DFT results

Formula & Space group & System & lab value & Method & Remark & Result \\
\hline
YNiSb & F-43m & - & volume = 20.96 Å³/atom (diffraction) & DFT (PBEsol) & - & volume 21 Å³/atom \\
BeTe & F$\bar{4}$3m, No. 216 & - & band gap = 2.8 eV & PW91 & - & theoretical band gap 2.0 eV \\
KLaO2 & R-3m & - & a = 3.7, c = 18.71 Å (diffraction), density = 4.68 g/cm³ (α-NaFeO2 type, powder, directly measured, not X-ray density) & DFT (PBEsol) & - & lattice constant a 3.690 Å; lattice constant c 18.53 Å; density 4.789 g/cm³; mean distance to the nearest neighbour 2.543 Å \\
LiHF$_2$ & R$\bar{3}$m, No. 166 & - & - & r2SCAN+D3(BJ) & - & volume 8 Å³/atom \\
L12 Pt$_3$Zn & - & - & - & DFT (PBEsol) & - & formation energy -0.3 eV/atom \\
ordered Zr$_{0.5}$Ti$_{0.5}$N & P$\bar{6}$m2, No. 187 & fixed ZrMoN$_2$ cell & - & DFT (PBEsol) & - & lowest optical phonon at the zone centre (negative if imaginary) 191.7 cm⁻¹; resistivity from phonons at 300 K (in the basal plane) 28.30 μΩ cm; resistivity from phonons at 300 K (along c) 16.97 μΩ cm; electron-phonon coupling constant λ 0.465; electrons' mean free path at 300 K 5.491 nm \\
B2 MgPd & - & +1% biaxial strain parallel to (001) & - & PET-OMAD-S (machine-learned potential) & - & energy relative to the unstrained cell -0.135 meV/atom; mean in-plane stress, positive in tension -0.043 GPa \\
gamma-TiAl & P4/mmm & -1.5% biaxial strain in the (001) plane & - & EAM (force field) & without LO-TO splitting & highest zone-center phonon frequency 415 cm-1 \\
WTiC$_2$ & P$\bar{6}$m2, No. 187 & - & - & WC & - & density of states within about 0.2 eV of the Fermi level 0.668 states/eV per atom; mean Fermi velocity 2.663 10⁵ m/s \\
CuPt & P4/mmm, No. 123 & - & - & DFT (PBEsol) & - & theoretical band gap 0.0 eV \\
Ga2AlP3 & P3m1 & - & - & GFN1-xTB (tight binding) & - & volume 22 Å³/atom \\
MoTaW$_2$ & P4mm, No. 99 & - & - & DFT (PBEsol) & - & volume 16 Å³/atom \\